DFT results

compound & space group & case & functional & remark & result & experiment \\
\hline
SnGeSi & C2/m & - & DFT (PBEsol) & - & lattice constant a 13.69 Å; lattice constant b 4.170 Å; lattice constant c 5.884 Å; density 4.794 g/cm³; mean distance to the nearest neighbour 2.444 Å; β of the conventional cell 115.2 ° & - \\
beta1-NiZn & - & (110) slab, 7.7 Å thick film & DFT-LDA & - & density of states within about 0.2 eV of the Fermi level 0.514 states/eV per atom & - \\
Hf$_{2}$TiCo$_{3}$Ge$_{2}$Si & Pm, monoclinic & - & DFT (PBEsol) & doubtful & largest spin moment on one atom 0.147 μB & - \\
Ta$_{2}$CN & P3m1, trigonal & V$_{N}^{0}$ defect, calculated in a cell of 36 atoms & DFT (PBE) & - & density of states within about 0.4 eV of the Fermi level 0.476 states/eV per atom & - \\
wurtzite ZnTe & P63mc & (11-20) surface, 10.9 Å film & HSE06 hybrid DFT & - & calculated smallest direct gap 2.691 eV & ZnTe (P63mc): optical gap = 3.13 eV (nanostructure, 1.5 nm, (11-20) face, UV-Vis absorption) \\
WMoS$_{2}$Se$_{2}$ & P3m1, trigonal & O$_{i}^{0}$ defect, calculated in a cell of 36 atoms & PBE0 & - & calculated widest gap near the Fermi level 1.115 eV; calculated gap between filled and empty levels 1.115 eV & WMoS2Se2 (alloy, P63/mmc): optical gap = 1.74 eV (nanostructure, UV-Vis absorbance) \\
MoWO$_{4}$Cl$_{4}$ & Pm, monoclinic & - & DFT-LDA & doubtful & mean electron mass 0.97 m_e & - \\
α-gold monoselenide & C2/m, monoclinic & S$_{Se}$ defect (site 1 of 2), site fraction 1/12 & rVV10 & - & density of states within about 0.4 eV of the Fermi level 0.195 states/eV per atom & - \\
C40 niobium disilicide & P6$_{4}$22, hexagonal & - & r2SCAN meta-GGA & - & density of states within about 0.2 eV of the Fermi level 0.364 states/eV per atom & - \\
SrCaSn$_{2}$O$_{6}$ & Fm$\bar{3}$m, cubic & - & r2SCAN meta-GGA & doubtful & hole mass (harmonic mean over directions) 1.070 m_e & - \\
MoAu5 & P-3m1 & - & DFT (PBE) & - & density of states within about 0.4 eV of the Fermi level 0.830 states/eV per atom; Drude plasma energy (mean over directions) 3.370 eV; Drude plasma energy (in the basal plane) 2.354 eV; Drude plasma energy (along c) 4.795 eV; resistivity times mean free path, ρλ (mean over directions) 13.81 10⁻¹⁶ Ω m²; resistivity times mean free path, ρλ (in the basal plane) 22.89 10⁻¹⁶ Ω m² & - \\
alpha-SnO & P4/nmm & sheet, 1 layer & DFT-LDA & - & cleavage energy 0.59 J/m2 & - \\
NiAs-type SnCu & P63/mmc & (10-10) surface, 7.1 Å film & DFT (PBEsol) & - & surface energy 1.00 J/m2 & - \\
Li$_{3}$TlTe$_{2}$Se & P4/mmm, tetragonal & - & PET-MAD-S 1.6 (machine-learned potential) & - & energy of formation -0.68 eV/atom & - \\
AlBP$_{2}$ & C2/m, monoclinic & C$_{P}$ defect (next to 1 Al, 2 B and 1 P), site fraction 1/24 & rVV10 & - & lattice constant a 11.89 Å; lattice constant b 3.421 Å; lattice constant c 6.238 Å; mean distance from the doped site to its 4 nearest neighbours 1.869 Å; change in volume per atom -2.498 % & - \\
BaYbPBr & R3m, rhombohedral & - & DFT (PBE) & - & volume 32.1 Å³/atom & - \\
Zr$_{2}$TiN$_{3}$ & Immm, orthorhombic & - & DFT (PBEsol) & - & lattice constant a 3.144 Å; lattice constant b 4.457 Å; lattice constant c 9.419 Å; density 6.853 g/cm³; mean distance to the nearest neighbour 2.196 Å; shortest distance between two atoms 2.179 Å & - \\
rock-salt niobium(IV) carbide & Fm$\bar{3}$m, cubic & (001) slab, 8.9 Å thick film & DFT-LDA & - & work function 3.92 eV & NbC (Fm-3m): work function = 3.8 eV \\
Hf3MoN2 & Amm2 & - & WC & - & density of states within about 0.4 eV of the Fermi level 0.489 states/eV per atom & - \\
In$_{3}$AlPAs$_{3}$ & R3m, rhombohedral & Mg$_{In}$ defect (next to 3 As and 1 P), 16.7% Mg substitution & DFT-LDA & - & lattice constant a 4.123 Å; lattice constant c 41.32 Å; mean distance from the doped site to its 4 nearest neighbours 2.584 Å; change in volume per atom -0.599 % & - \\
Ge$_{2}$N$_{2}$O & Cmc2$_{1}$, orthorhombic & O$_{i}^{0}$ defect, 30-atom simulation cell, with respect to the elemental phases & DFT (PBE) & doubtful: it includes the strain energy of another functional's geometry & defect formation energy 1.14 eV & - \\
Ti2VCN2 & P-3m1 & - & PET-OMAD-S (machine-learned potential) & without LO-TO splitting & top optical phonon 684 cm-1 & - \\
In$_{2}$GaAl$_{3}$SbAs$_{5}$ & Cm, monoclinic & - & HSE06@PBE & - & calculated band gap 1.18 eV & - \\
ScCo$_{3}$B$_{2}$ & P6/mmm, hexagonal & C$_{B}$ defect, 8.33% C substitution & AM05 & - & density of states within about 0.4 eV of the Fermi level 0.558 states/eV per atom & - \\
ordered CdS$_{0.5}$Se$_{0.5}$ & R$\bar{3}$m, rhombohedral & Cl$_{S}$ defect, site fraction 1/7 & DFT (PBEsol) & - & lattice constant a 3.923 Å; lattice constant c 19.16 Å; mean distance from the doped site to its 6 nearest neighbours 2.886 Å; change in volume per atom 1.140 % & - \\
CoCu$_{3}$ & Cmcm, orthorhombic & (001) slab, 3.5 Å thick film & DFT (PBEsol) & - & work function 4.82 eV & - \\
MnCoSi & Pnma, orthorhombic & (010) slab, 7.1 Å thick film & DFT-LDA & - & surface energy 3.00 J/m2 & - \\
beta-disodium disulfide & - & (11$\bar{2}$0) slab, 8.9 Å thick film & DFT (PBEsol) & - & ionization energy 3.98 eV & - \\
CoAuInBi & Pmn2$_{1}$, orthorhombic & - & DFT (PBEsol) & - & energy of formation 0.09 eV/atom & - \\
ordered Mg$_{0.5}$Zn$_{0.5}$O & P3m1, trigonal & (11$\bar{2}$0) slab, 8.2 Å thick film & revPBE & - & calculated band gap 2.21 eV & Mg0.5Zn0.5O (alloy): band gap = 4.5 eV (film, metastable solid solution) \\
MoW$_{2}$O$_{9}$ & P$\bar{3}$m1, trigonal & - & MACE-MPA-0 (machine-learned potential) & - & volume 14.4 Å³/atom & - \\
Pb2CuTeO6 & I4/m & - & HSE06 hybrid DFT & - & calculated widest gap near the Fermi level 2.555 eV; calculated gap between filled and empty levels 2.555 eV; largest spin moment on one atom 0.769 μB & - \\